First-principles data

With DFT-HSE06, we obtain for a (010) film of TiRh2 (about 8 Å thick, with Ni for the outermost Rh) a density of states within about 0.2 eV of the Fermi level of 0.483 states/eV per atom.
With DFT-HSE06, we obtain for a (010)-oriented Sc$_{7}$Rh$_{2}$Se$_{2}$ surface (space group Imm2) (t$_{film}$ = 7.0 Å) a computed band gap of 0.00 eV.
With DFT-r2SCAN, we obtain for Sc$_{5}$Ag$_{4}$Zn (space group P4/mmm) a formation energy of -0.31 eV per atom.
Calculations on a (100)-oriented CdHgOSe surface (space group Pca2$_{1}$) (t$_{film}$ = 10.0 Å) with HSE12s+SOC yield a computed band gap of 1.11 eV.
Calculations on a (10$\bar{1}$0)-oriented Mg$_{2}$YPd$_{4}$Al surface (space group R$\bar{3}$m) (t$_{film}$ = 3.9 Å) with DFT-HSE06 (remark: doubtful: it includes the strain energy of another functional's geometry) yield a surface energy of 1.26 J/m².
With DFT-HSE06, we obtain for the (100) surface of Ti5PdSb2 (space group I4/mcm) (10.4 Å film) a work function of 4.28 eV.
Calculations on the Al$_{Ge}$ defect in Ti$_{4}$Co$_{7}$Ge$_{6}$ (space group Im$\bar{3}$m) (1 out of 12) with r²SCAN+rVV10 (remark: doubtful: it includes the strain energy of another functional's geometry) yield a substitution energy of 0.03 eV.
With DFT-r2SCAN, we obtain for Sb substituting for Zn (4-fold site) in Zn2HfO4 (space group Imma) (1 in 8) a substitution energy of 3.68 eV.
With DFT-PBEsol, we obtain for Ti$_{5}$NbCo$_{6}$ (space group Immm) a density of states within about 0.4 eV of the Fermi level of 0.920 states/eV per atom, a shear modulus (Hill average) of 55.75 GPa, a Young's modulus (Hill average) of 153.1 GPa, a Poisson's ratio (Hill average) of 0.373, a longitudinal speed of sound in a polycrystal of 6.061 km/s and a transverse speed of sound in a polycrystal of 2.730 km/s.
Calculations on ordered Sn$_{0.6}$Si$_{0.1}$Ge$_{0.3}$ (space group Imm2) with DFT-PBEsol yield a bulk modulus of 50 GPa.
With DFT-r2SCAN, we obtain for Sr$_{2}$IrCoSi$_{2}$ (space group P$\bar{4}$m2) a lattice constant a of 3.991 Å and a lattice constant c of 9.044 Å.
With DFT-PBEsol, we obtain for FeCo$_{3}$B$_{4}$ (space group Pm) a bulk modulus of 325 GPa.
With DFT-PBEsol, we obtain for a slab cut parallel to the (110) plane of HfZr$_{2}$Ag (t ≈ 9 Å, outermost Zr atoms replaced with Ti) a computed band gap of 0.00 eV.
Calculations on a free-standing 2D crystal of GeP (space group R3m) (2-layer stack) with HSE06+D3(BJ) (remark: doubtful) yield an electron affinity of 4.29 eV.
With DFT-r2SCAN, we obtain for the Cd$_{Ga}$ defect in Hf$_{4}$ZnGa (space group P4/mcc) (1 out of 4) a density of states within about 0.4 eV of the Fermi level of 0.944 states/eV per atom.
With DFT-r2SCAN, we obtain for a slab cut parallel to the (110) plane of YSi$_{2}$ (slab thickness of about 8 Å) a work function of 3.84 eV.
Calculations on Ti$_{2}$WGa$_{2}$ (space group P4/mbm) with AM05 yield a density of states within about 0.4 eV of the Fermi level of 0.652 states/eV per atom.
With DFT-HSE06, we obtain for a neutral O vacancy (site 2 of 4) in BaGa4O7 (space group C2/c) (24-atom cell) a computed widest gap near the Fermi level of 3.522 eV and a computed gap between filled and empty levels of 3.522 eV.
Calculations on Ru$_{2}$CoNiGe$_{4}$ (space group Cm) with DFT-r2SCAN yield a formation energy of -0.16 eV per atom.
Calculations on MgLi2SiSe3S (space group Cm) with DFT-HSE06 yield a formation energy of -1.14 eV per atom.
With DFT-PBEsol, we obtain for Li3SmBi2 (space group P-3m1) a lattice constant a of 4.682 Å, a lattice constant c of 7.303 Å, a density of 7.058 g/cm³, a mean distance to the nearest neighbour of 2.895 Å and a shortest distance between two atoms of 2.796 Å. As measured, Li3SmBi2 (P-3m1) has a = 4.64 Å (single crystal, 200 K, single-crystal X-ray diffraction).
With HISS, we obtain for SnC7 (space group P-43m) a mean electron effective mass of 0.44 electron masses.
With DFT-r2SCAN, we obtain for the Cu$_{Ag}$ defect in SrAu$_{2}$Ag$_{2}$ (space group I4/mmm) (1 out of 10) a lattice constant a of 4.180 Å, a lattice constant c of 12.81 Å, a mean distance from the doped site to its 8 nearest neighbours of 2.791 Å and a change in volume per atom of -1.218 %.
Calculations on Bi substituting for Hg in AgCuHgSiSe4 (space group I-4) (1 in 4) with r²SCAN+D3(BJ) (remark: doubtful: it includes the strain energy of another functional's geometry) yield a substitution energy of 0.81 eV.
Calculations on a (100)-oriented ordered PbS$_{0.6}$Se$_{0.4}$ surface (space group C2/m) (t$_{film}$ = 12.2 Å) with DFT-HSE06 yield an ionization potential of 5.27 eV.
With SevenNet-l3i5 (machine-learned potential), we obtain for the neutral V$_{Br}$ defect in CoTeBr (space group Pmmn) (pure-element reservoirs, 24-atom supercell) (remark: doubtful: it includes the strain energy of another functional's geometry) a formation energy of 1.82 eV.
With DFT-r2SCAN, we obtain for a (110)-oriented AuAgCu$_{2}$ surface (space group Pmmm) (t$_{film}$ = 6.6 Å) a surface energy of 1.13 J/m².
With PET-OMat-S (machine-learned potential), we obtain for PtAuAl$_{2}$ (space group P2$_{1}$/c) a bulk modulus of 118 GPa.
With DFT (LDA), we obtain for the neutral V$_{Si}$ defect (site 3 of 4) in Si$_{7}$C$_{5}$Ge$_{2}$ (space group Imm2) (pure-element reservoirs, 28-atom supercell) (remark: doubtful: it includes the strain energy of another functional's geometry) a formation energy of 1.25 eV.
Calculations on a neutral Mg-on-As antisite in Mg4Rh7As6 (space group Im-3m) (34-atom cell, from the pure elements) with DFT-r2SCAN yield a formation energy of 0.60 eV.
Calculations on a (10$\bar{1}$0)-oriented Zn$_{6}$S$_{5}$Se surface (space group P31m) (t$_{film}$ = 17.2 Å) with DFT-HSE06 yield a computed smallest direct gap of 3.367 eV.
Calculations on the neutral Ru$_{i}$ defect in Y$_{3}$Ru$_{3}$Zn$_{8}$ (space group C2/m) (pure-element reservoirs, 28-atom supercell) with DFT-r2SCAN yield a formation energy of 1.11 eV.